Q: What does DFT-PBE give for platinum?
A: The electronic density of states near the Fermi level (within about 0.2 eV) is 1.884 states/eV per atom, the average vF is 4.077 10⁵ m/s, the modulus of rigidity (Hill average) is 63.43 GPa, the Young's modulus E in the Hill approximation is 175.6 GPa, the C11 is 315.6 GPa and the C12 is 220.1 GPa.
As measured, Pt (Fm-3m) has a shear modulus of 61 GPa (fcc), a Young's modulus of 171 GPa (298 K, commercially pure), a C11 of 347 GPa (cubic, single crystal, 298 K) and a C12 of 250.7 GPa (fcc, 298 K).

Task: estimate the PBE+D3 result for tetragonal Pb2LiCsBr6 (P4/mmm, No. 123) (remark: doubtful: it includes the strain energy of another functional's geometry).
Answer: ΔEf -1.3 eV/atom

Q: What does GW (G₀W₀@PBE) give for InS (P-6m2) (on the lattice of InSe)?
A: The computed minimum direct band gap is 0.971 eV.
Measurements on unstrained InS (β, orthorhombic) find a smallest direct gap of 2.58 eV.

Q: What does GFN1-xTB (tight binding) give for cubic Ag3NaCl4 (P-43m, No. 215)?
A: The reciprocal of the direction-averaged inverse hole effective mass is 2.119 m0, the modulus of rigidity (Hill average) is 2.95 GPa, the Young's modulus E in the Hill approximation is 8.58 GPa, the C11 is 32.57 GPa and the C12 is 29.29 GPa.

Q: What does DFT-PBEsol give for tetragonal RuHfSr2O6 (P4/mcc, No. 124) (remark: doubtful: it includes the strain energy of another functional's geometry)?
A: The ΔE vs. I4/m order is 17.41 meV/atom.

Q: What does DFT (LDA) give for Sc2InGaS6 (Cm) (remark: doubtful)?
A: The conduction-band effective mass is 0.84 m0.

Task: estimate the vdW-DF result for hexagonal ReTiS2Se2 (P-6m2, No. 187).
Answer: electronic density of states near the Fermi level (within about 0.2 eV) 0.685 states/eV per atom, spin polarization around the Fermi energy 51.39 % and highest spin magnetic moment among all atomic sites 0.377 μB

Q: What does DFT-PBEsol give for monoclinic AlGa2InO6 (Cm, No. 8) (remark: doubtful)?
A: The reciprocal of the direction-averaged inverse hole effective mass is 3.823 m0.

Q: What does DFT-PBE give for zinc-blende GaAs (F-43m) (-1.6% biaxial strain in the (001) plane) (remark: doubtful: the gap is so narrow that the bands may be inverted)?
A: The reciprocal of the direction-averaged inverse hole effective mass is 0.042 m0.
Experimentally, unstrained GaAs (F-43m) has a hole mass of 0.45 m_e (300 K).

Task: estimate the DFT (LDA) result for orthorhombic tungsten(VI) oxide (Cmcm, No. 63) (remark: doubtful: it includes the strain energy of another functional's geometry).
Answer: ΔEf -2.3 eV/atom
When WO3 (P21/c) is measured, the formation enthalpy is -194 kcal/mol (298 K).

Task: estimate the PET-MAD-S 1.6 (machine-learned potential) result for TaW3Ge2Si6 (Cm) (remark: without LO-TO splitting).
Answer: maximum zone-center phonon frequency (no LO-TO splitting) 407 cm^-1

Q: What does DFT-PBEsol give for monoclinic Ga2InScO6 (Cm, No. 8) (biaxial ε∥ = +3%, (001) plane) (remark: doubtful)?
A: The reciprocal of the direction-averaged inverse hole effective mass is 2.505 m0.

Q: What does HSE06@PBE give for monoclinic Zn3CdSO3 (Pm, No. 6) (biaxial ε∥ = -0.75%, (001) plane)?
A: The computed electronic band gap is 1.5 eV.

Task: estimate the MACE-MPA-0 (machine-learned potential) result for orthorhombic silicon dioxide (Pnma, No. 62).
Answer: volume 13 A^3/atom
As measured, SiO2 (P3221) has a volume of 12.58 Å³/atom (298 K, diffraction).

Task: estimate the DFT-PBEsol result for SrCaHfTaO6 (I-4).
Answer: density ρ 7.544 g cm⁻³, mean NN distance 2.123 Å, length of lattice vector a 5.612 Å, c-axis length 8.151 Å and average of the 6 shortest interatomic distances from the Ta site 2.013 Å

Q: What does DFT-PBE give for monoclinic Ge2Bi2STe4 (Cm, No. 8) (remark: doubtful: the gap is so narrow that the bands may be inverted)?
A: The reciprocal of the direction-averaged inverse hole effective mass is 0.329 m0.

Q: What does DFT-PBEsol give for tetragonal CABB (P4/mmm, No. 123) (33% unlike-species pairs, P4/mmm ordering)?
A: The density ρ is 4.896 g cm⁻³ and the mean NN distance is 2.977 Å.

Task: estimate the HSEsol result for monoclinic In2Ag2GeS6 (Cc, No. 9).
Answer: computed electronic band gap 1.8 eV
Experiment gives it a band gap of 1.96 eV (monoclinic).

Q: What does WC give for tetragonal TiZrBa2O6 (P4/mmm, No. 123)?
A: The computed electronic band gap is 2.3 eV.
Measurements on TiZrBa2O6 (alloy, Pm-3m) find a band gap of 3.3 eV (diffuse reflectance).

Task: estimate the DFT-PBEsol result for Si3Ge5 (Cm).
Answer: average of the 4 shortest interatomic distances from the Si site 2.397 Å

Task: estimate the DFT-PBEsol result for NiAs-type molybdenum mononitride.
Answer: length of lattice vector a 2.829 Å, c-axis length 5.651 Å, density ρ 9.322 g cm⁻³, mean NN distance 2.160 Å, shortest Mo–neighbor distance in the first coordination shell 2.160 Å and longest center-to-vertex distance in the Mo coordination polyhedron 2.160 Å
Measurements on MoN (hexagonal) find a density of 9.18 g/cm³ (theoretical density).

Task: estimate the DFT-PBEsol result for orthorhombic Ni3Cs2P2I2 (Fmm2, No. 42) (biaxial ε∥ = +1%, (100) plane) (remark: doubtful).
Answer: reciprocal of the direction-averaged inverse hole effective mass 4.088 m0

Task: estimate the rev-vdW-DF2 result for cubic palladium diselenide (under uniaxial strain of +2.4% in the [001] direction, other dimensions fixed).
Answer: electronic density of states near the Fermi level (within about 0.4 eV) 0.568 states/eV per atom, strain-induced change in total energy 3.380 meV/atom and uniaxial stress (tension positive) 2.209 GPa

Task: estimate the MACE-MPA-0 (machine-learned potential) result for orthorhombic GaAgCoSb (Pmn2_1, No. 31).
Answer: volume 18 A^3/atom